Computed values

GaSiTe [R-3m] | HSE06 hybrid DFT | computed band gap 1.4 eV
Ba3PdCd3(20-1) slab [No. 12] | r2SCAN meta-GGA | surface energy 0.3 J/m2
6H-Ba3SmIr2O9 | r2SCAN meta-GGA | volume 15 Å³/atom; vs observed: volume = 14.98 Å³/atom (diffraction)
Ba24FeSn7O40 [No. 5] | r2SCAN meta-GGA | density 5.87 g/cm³ | energy above competing phases 80 meV/atom | cohesive energy 5.19 eV/atom
Ra2Sc2O5 [No. 55] | r2SCAN meta-GGA | formation energy -3.3 eV/atom
Pt3Si4 [No. 12] | r2SCAN meta-GGA | density 10.35 g/cm³ | energy above competing phases 53 meV/atom | cohesive energy 5.64 eV/atom | states at Fermi level 0.30 per eV per atom
tsumgallite (gallium oxyhydroxide) | r²SCAN+rVV10 | shear modulus 85 GPa | Young's modulus 214 GPa
Hf5Ge3 [No. 193] | DFT (PBEsol) | density 12.41 g/cm³ | states at Fermi level 0.39 per eV per atom
PdSn3 [No. 64] | DFT (PBEsol) | computed band gap 0.0 eV
kyanite (Al2SiO5) [P-1], interstitial As | the study of a defect (r²SCAN, against HSE06's band edges) | defect's formation energy in mid-gap, under the growth that favours it 8.81 eV | interstitial's formation energy in mid-gap, from its element 8.81 eV
Ba2SiTe4 [No. 11] | HSE06+D3 | net magnetic moment 0.0 μB/atom
Nb3N [Pnma], dilute C solute | r2SCAN meta-GGA | heat of solution of C on N's site -1.45 eV | heat of solution of C on N's site at saturation 0.32 eV | change of volume by one atom of C on N's site 1.4 Å³